Simulation summary

When MgVCl$_{4}$ (P2/m) is calculated with r2SCAN+U, the volume is 24 Å³ per atom.
We ran PBE on GdGaAl (P6$_{3}$/mmc) and found that its volume is 21 Å³ per atom.
When Li$_{2}$Y$_{2}$CdTe$_{5}$ (P3m1) is calculated with r2SCAN+rVV10, the volume is 30 Å³ per atom.
When TiTaC2 (I41/amd) is calculated with r2SCAN, the volume is 11 Å³ per atom.
We ran r2SCAN on Rb2MnVO4 (I-4) and found that its volume is 17 Å³ per atom.
We ran PBE on Li$_{2}$MgI$_{4}$ (Fd-3m) and found that its volume is 33 Å³ per atom.
We ran r2SCAN on LaY$_{2}$H$_{4}$ (R-3m) and found that its volume is 16 Å³ per atom.
We ran r2SCAN on EuAsO$_{4}$ (Cmcm) and found that its volume is 15 Å³ per atom. As measured, EuAsO4 (I41/amd) has a volume of 13.62 Å³/atom (295 K, diffraction).
When CaB$_{2}$O$_{4}$ (Aea2) is calculated with PBE, the volume is 11 Å³ per atom. Experimentally, CaB2O4 (Pccn) has a volume of 10.35 Å³/atom (diffraction).
When CaMnS2 (R-3m) is calculated with r2SCAN, the volume is 20 Å³ per atom.
When Cs$_{2}$NaGaAs$_{2}$ (Ibam) is calculated with PBE, the volume is 33 Å³ per atom.
We ran r2SCAN+D4 on BiPtSe (R3m) and found that its volume is 26 Å³ per atom.
We ran r2SCAN on RuOF$_{3}$ (C2) and found that its volume is 12 Å³ per atom.
We ran r2SCAN+rVV10 on Mg$_{3}$PN (R-3c) and found that its volume is 14 Å³ per atom.
When double perovskite Nd2NiRuO6 is calculated with r2SCAN+U, the volume is 12 Å³ per atom.
We ran r2SCAN+U on Rb3Ni3PtO8 (R-3c) and found that its volume is 14 Å³ per atom.
We ran PBE on CaMgSn (Pnma) and found that its volume is 27 Å³ per atom. When it is measured, the volume is 26.68 Å³/atom (diffraction).
We ran r2SCAN+U on AgUOsO6 (P21) and found that its volume is 14 Å³ per atom.
We ran r2SCAN+rVV10 on gamma-MgAgSb and found that its volume is 24 Å³ per atom. When MgAgSb (I-4c2) is measured, the volume is 22.27 Å³/atom (diffraction).
We ran PBE on TiCuSi (Pnma) and found that its volume is 14 Å³ per atom.
We ran r2SCAN+rVV10 on rucklidgeite (PbBi$_{2}$Te$_{4}$) and found that its volume is 35 Å³ per atom.
We ran r2SCAN on Ni$_{2}$AuAl (P4/mmm) and found that its volume is 13 Å³ per atom.
When NHS2F6 (P1) is calculated with rev-vdW-DF2, the volume is 15 Å³ per atom.
We ran r2SCAN+U on FeAlN$_{2}$F$_{6}$ (Ima2) and found that its volume is 13 Å³ per atom.
When CdClF (P4/nmm) is calculated with r2SCAN, the volume is 17 Å³ per atom.
When ordered Cs$_{0.5}$Rb$_{0.5}$AuO (Immm) is calculated with r2SCAN, the volume is 26 Å³ per atom.
We ran PBE on D023 TiAl$_{3}$ (I4/mmm) and found that its volume is 16 Å³ per atom.
When Nd$_{3}$Au$_{3}$Sb$_{4}$ (I-43d) is calculated with r2SCAN+rVV10, the volume is 25 Å³ per atom.
When CoBeP (Pnma) is calculated with r2SCAN, the volume is 11 Å³ per atom.
We ran r2SCAN on CaBeVN3 (Cc) and found that its volume is 13 Å³ per atom.
When VBrCl$_{2}$ (P-1) is calculated with r2SCAN+U, the volume is 26 Å³ per atom.
We ran PBE on InS (C2/m) and found that its volume is 30 Å³ per atom. Experimentally, InS (Pnnm) has a volume of 23.29 Å³/atom (diffraction).